Computed values

Q: What does DFT (r2SCAN) give for orthorhombic Mo1 Pd1 Si1 (Pnma)?
A: The bulk modulus B0 is 227 GPa.

Q: What does r2SCAN+rVV10 give for orthorhombic Ag1 I3 In2 (Pnma)?
A: The density ρ is 5.44 g/cm³, the energy relative to competing phases is 60 meV/atom and the cohesion energy is 2.53 eV per atom.

Q: What does DFT (r2SCAN) give for a dilute As solute in trigonal C1 N1 Ti6 (P-31c)?
A: The enthalpy of solution of As is -0.90 eV, the solution energy of As at the solubility limit is 2.06 eV and the ΔV per As atom is 13.7 Å^3.

Q: What does r2SCAN+U give for orthorhombic Cu8 O16 Sr7 V1 (Imm2)?
A: The V/N is 12.9 Å^3/atom.

Q: What does MS2 give for monoclinic Hg9 Ru9 Sc17 (Cm)?
A: The V/N is 18.9 Å^3/atom.

Q: What does DFT (r2SCAN) give for the (110) surface of zinc-blende GaAs (F-43m)?
A: The γ_surf is 0.72 J/m².
Measurements on it find a surface energy of 0.86 J/m² (zinc-blende, (110) face).

Q: What does DFT (r2SCAN) give for Sc3TiO6 (Ia-3)?
A: The weighted surface energy γ̄ (Wulff shape) is 1.084 J/m², the flatness of the equilibrium crystal habit is 1, the elongation of the equilibrium morphology is 1 and the 5 nm particle formation energy is -3.558 eV per atom.

Task: estimate the r2SCAN+rVV10 result for monoclinic yttrium digermanate (P2_1/m).
Answer: V/N 13.5 Å^3/atom
Experimentally, Y2Ge2O7 (P43212) has a volume of 13.01 Å³/atom (295 K, diffraction).

Q: What does DFT (PBEsol) give for WPt2 (Immm)?
A: The bulk modulus B0 is 325 GPa.

Task: estimate the r2SCAN+rVV10 result for monoclinic S3 Tl2 Zr1 (P2_1/m).
Answer: density ρ 6.53 g/cm³, energy relative to competing phases -19 meV/atom and cohesion energy 4.50 eV per atom

Task: estimate the DFT (LDA) result for monoclinic Al1 Ga3 N4 (Pm).
Answer: magnetic moment per atom 0.00 Bohr magnetons per atom

Task: estimate the the study of adsorption in HSE06+D4 (starting from r2SCAN's structures) result for the (10-1) surface of TiNb2C2 (C2/c).
Answer: adsorption energy ΔE_H calculated with HSE06+D4 -1.07 eV, adsorption energy ΔE_Cl calculated with HSE06+D4 -2.84 eV and HSE06+D4 adsorption energy difference (H minus Cl) 1.77 eV

Q: What does hybrid DFT (HSE06) give for tetragonal Cu1 In3 P2 Te2 (P-4m2)?
A: The calculated minimum direct band gap is 0.81 eV and the calculated band gap in the presence of spin-orbit coupling is 0.63 eV.

Q: What does DFT (r2SCAN) give for cubic Cu1 Tc1 Zr2 (Fm-3m)?
A: The formation energy per atom is -0.29 eV per atom.

Task: estimate the r2SCAN+rVV10 result for monoclinic Si1 Y2 Zn5(211) (P2_1/m).
Answer: γ_surf 1.33 J/m²

Task: estimate the DFT (r2SCAN) result for the point defect F_i in orthorhombic Ba2 In5 Pd3 (Ibam).
Answer: interstitial fluorine binding energy 3.79 eV, ΔV on adding one F atom 11.1 Å^3 and net cell magnetic moment change ΔM for one added F atom 0.00 μB

Task: estimate the learned potential, on a structure that it relaxed and DFT didn't result for rhombohedral Cs1 Mo6 Te7(10-11) (R-3) (slab: large).
Answer: machine-learning force field (MLFF) adsorption energy ΔE_ads of H at a geometry relaxed only with the MLFF 0.12 eV, OH adsorption energy E_ads by machine-learned force field (MLFF-optimised geometry, not re-optimised with DFT) 0.448 eV and E_ads(H) − E_ads(OH) (ML potential energies and geometry, not DFT-relaxed) -0.33 eV

Task: estimate the DFT (r2SCAN) result for Ca7Ce8Re8MnH48 (F-43m).
Answer: magnetic moment per atom 0.01 Bohr magnetons per atom

Q: What does r2SCAN+rVV10 give for AgInSnSe4 (I-4)?
A: The magnetic moment per atom is 0.00 Bohr magnetons per atom.

Task: estimate the DFT (r2SCAN) result for rhombohedral zinc carbodiimide(11-20) (R-3m).
Answer: γ_surf 0.52 J/m²

Q: What does r2SCAN+rVV10 give for monoclinic Bi24 Rh1 Sb7 Se48 (Cm)?
A: The density ρ is 6.96 g/cm³, the energy relative to competing phases is 46 meV/atom and the cohesion energy is 3.07 eV per atom.

Q: What does DFT (r2SCAN) give for orthorhombic Sr1 Zn5(101) (Pnma) (remark: on (101), C next to Sr, H to Sr and Zn)?
A: The r2SCAN E_act for CH4_ads dissociation is 1.62 eV, the CH4 dissociation barrier starting from the gas-phase molecule at the r2SCAN level is 1.419 eV and the energy of the CH4 dissociation transition state with the r2SCAN functional is 1.42 eV.

Task: estimate the the study of adsorption in BEEF-vdW (on RPBE's structures) result for monoclinic Ti6C3N2H(131) (C2/m) (slab: large).
Answer: BEEF-vdW ensemble uncertainty in the H adsorption energy 0.10 eV

Q: What does B3LYP give for tetragonal As8 Bi1 In3 O32 Y4 (I-42m)?
A: The V/N is 13.2 Å^3/atom.